Calculated properties

rocksalt EuS (space group Fm-3m, No. 225) / r2SCAN+D4 / average volume per atom 25 Å³ per atom; vs expt.: volume 26.58 Å³/atom (diffraction)
CsO3V (space group Pbcm, No. 57) / optB88-vdW / average volume per atom 19 Å³ per atom; vs expt.: volume 19.11 Å³/atom (diffraction)
FeNbSb half-Heusler / B3LYP / average volume per atom 18 Å³ per atom
Cl2CuO2Sr2 (space group I4/mmm, No. 139) / PBEsol / average volume per atom 17 Å³ per atom; vs expt.: volume 17.63 Å³/atom (diffraction)
AgIO3 (space group Pca2_1, No. 29) / HSE06+D3 / average volume per atom 15 Å³ per atom; vs expt.: volume 15.94 Å³/atom (diffraction)
Co4Nb2O9 (space group P-3c1, No. 165) / r2SCAN0 / average volume per atom 11 Å³ per atom; vs expt.: volume 10.96 Å³/atom (diffraction)
Cs2Hg3S4 (space group Ibam, No. 72) / HSE06 / average volume per atom 30 Å³ per atom; vs expt.: volume 29.19 Å³/atom (293 K, diffraction)
Ba (space group Im-3m) / rev-vdW-DF2 / average volume per atom 59 Å³ per atom; vs expt.: volume 62.50 Å³/atom (5 K, diffraction)
BBr3O7Pb7 (space group C2/c, No. 15) / revPBE (remark: it relaxed far from the starting structure) / average volume per atom 25 Å³ per atom; vs expt.: volume 21.17 Å³/atom (293 K, diffraction)
chalcopyrite AgAlSe2 (space group I-42d, No. 122) / r2SCAN+D4 / average volume per atom 24 Å³ per atom; vs expt.: volume 23.83 Å³/atom (diffraction)
Si2Y (space group P6/mmm, No. 191) / PET-OMATPES (a learned potential that was trained on r2SCAN), at its own relaxed structure and not DFT's / average volume per atom 19 Å³ per atom; vs expt.: volume 17.53 Å³/atom (diffraction)
AlB2-type YB2 (space group P6/mmm) / vdW-DF3-opt2 / average volume per atom 12 Å³ per atom; vs expt.: volume 11.98 Å³/atom (diffraction)
Cs2HgSe8Sn3 (space group P2_12_12_1, No. 19) / vdW-DF3-opt2 / average volume per atom 33 Å³ per atom; vs expt.: volume 33.20 Å³/atom (293 K, diffraction)
CsYHgSe3 (space group Cmcm) / PBEsol / average volume per atom 30 Å³ per atom; vs expt.: volume 30.65 Å³/atom (153 K, diffraction)
C15 LaPt2 / AM05 / average volume per atom 19 Å³ per atom; vs expt.: volume 19.43 Å³/atom (diffraction)
NiO (space group Fm-3m) / PBEsol / average volume per atom 9 Å³ per atom; vs expt.: volume 9.12 Å³/atom (diffraction)